Calculated properties

| Compound | Space group | Case | Functional | Remark | Calculated bandgap [eV] | experiment |
|---|---|---|---|---|---|---|
| Fe₄Sb₅O₁₃ | P-1, no. 2 | - | vdW-DF2 | not the ground state | 0.00 | - |
| BaTl2Se2O8 | R-3m | +5.4% shear strain between [0001] and [11-20] | DFT-HSE06 | - | 5.41 | - |
| ordered Cd₀.₂Zn₀.₈Se | I-4m2, no. 119 | - | DFT-r2SCAN | - | 1.59 | Cd0.2Zn0.8Se (alloy, zincblende, F-43m): band gap 2.37 eV (film, 300 K, spectroscopic ellipsometry) |
| ordered Ge₀.₆Si₀.₄ | Imma, no. 74 | - | SCAN+rVV10 | - | 0.61 | Ge0.6Si0.4 (alloy, amorphous): optical gap 1.41 eV (film, hydrogenated alloy) |